DFT results

| compound | space group | functional | V/N [Å³ per atom] | measured |
|---|---|---|---|---|
| cubic Laves phase YRh2 | - | DFT-r2SCAN | 17.6 | volume 17.29 Å³/atom (diffraction) |
| TiTe5 | Cmcm | r2SCAN+rVV10 | 31.9 | - |
| Hf3NH4 | R-3m | DFT-PBEsol | 9.2 | - |
| ThSn6Ru4Te6 | R-3 | DFT-PBEsol | 24.4 | - |
| Mn2NTe | Cmcm | DFT-r2SCAN | 18.4 | - |
| CsGe2I6 | Fm-3m | DFT-r2SCAN | 43.7 | - |
| CaLaVMoO6 | P21 | DFT-r2SCAN | 12.0 | - |
| Cs4KNiO4 | P2_1/c | r2SCAN+U | 25.9 | - |